Computed values

Within r²SCAN+rVV10, Fe2RuTe3Se3 [Pmn21] is found to have a bulk modulus of 118 GPa.
YGdO2Te [I4mm, No. 107] was studied in r2SCAN, where its bulk modulus equals 84 GPa.
In4Se3 [Pnnm, No. 58] was studied in r²SCAN+rVV10, where its bulk modulus equals 34 GPa.
Within PBEsol, MgMo2N3 [P63/mmc] is found to have a bulk modulus of 291 GPa.
Be5Li2P4 [P-42m, No. 111] was studied in r²SCAN+rVV10, where its bulk modulus equals 78 GPa.
Experimentally, SiO2 (amorphous, fused quartz) has a bulk modulus of 36.4 GPa (ultrasonic). Within r2SCAN, SiO2 [C2/m, No. 12] is found to have a bulk modulus of 86 GPa.
Within r2SCAN, BaI2O6 [C2/c, No. 15] is found to have a bulk modulus of 26 GPa.
Within r2SCAN, BeCaO2 [P3121, No. 152] is found to have a bulk modulus of 144 GPa.
Within r²SCAN+U, Cu3CsO2 [P-3m1, No. 164] is found to have a bulk modulus of 22 GPa.
Within r²SCAN+rVV10, Al3In2LiS8 [Imm2, No. 44] is found to have a bulk modulus of 76 GPa.
Within r²SCAN+rVV10, GaSbSe [P-3m1] is found to have a bulk modulus of 27 GPa.
Lu2GeO5 [C2/c, No. 15] was studied in r2SCAN, where its bulk modulus equals 88 GPa.
Within r²SCAN+rVV10, La2Sr3Ge2S4 [R-3m, No. 166] is found to have a bulk modulus of 61 GPa.
Within r2SCAN, Zn2AuInSn2Te8 [P-4] is found to have a bulk modulus of 28 GPa.
Ca6Sn2NH [Fm-3m] was studied in r2SCAN, where its bulk modulus equals 46 GPa.
Within r2SCAN, Ti4Sc3N8 [R-3m, No. 166] is found to have a bulk modulus of 233 GPa.
Within r²SCAN+U+rVV10, MnV5Cl12 [C2/m] is found to have a bulk modulus of 25 GPa.
Within r2SCAN, LiCrSb4O8 [P-4b2] is found to have a bulk modulus of 58 GPa.
As measured, FeN (P63/mmc) has a bulk modulus of 198 GPa (synchrotron powder XRD in a diamond anvil cell). wurtzite FeN was studied in PBEsol, where its bulk modulus equals 286 GPa.
In experiments on Sb2Te3 (R-3m), the bulk modulus is 44.8 GPa (single crystal). Sb2Te3 [C2/m, No. 12] was studied in r²SCAN+rVV10, where its bulk modulus equals 25 GPa.
MnSi4P5 [P1] was studied in r2SCAN, where its bulk modulus equals 115 GPa.
Be2GeSiN4 [Pc] was studied in r2SCAN, where its bulk modulus equals 222 GPa.
Measurements on HfO2 (PbCl2 type, Pnma) find a bulk modulus of 340 GPa. Within r2SCAN, HfO2 [C2/m, No. 12] is found to have a bulk modulus of 183 GPa.
Within PBEsol, BeMnB3 [P2/m, No. 10] is found to have a bulk modulus of 241 GPa.
Within r2SCAN, Ca3As2F4 [Pmm2, No. 25] is found to have a bulk modulus of 71 GPa.
Within r2SCAN, GaZnIr [Fdd2, No. 43] is found to have a bulk modulus of 188 GPa.
CdHgCs2F6 [Fm-3m, No. 225] was studied in r2SCAN, where its bulk modulus equals 63 GPa.
stoppaniite (Fe2Be3Si6O18) was studied in r²SCAN+U, where its bulk modulus equals 177 GPa.
AgPSe [Cmc21, No. 36] was studied in r2SCAN, where its bulk modulus equals 57 GPa.
SrZrSe3 [Pnma] was studied in r²SCAN+rVV10, where its bulk modulus equals 53 GPa.
Y5Sn2Te5 [I4/mmm] was studied in PBEsol, where its bulk modulus equals 58 GPa.
LiNiCrP2O8 [Pc, No. 7] was studied in r²SCAN+U, where its bulk modulus equals 100 GPa.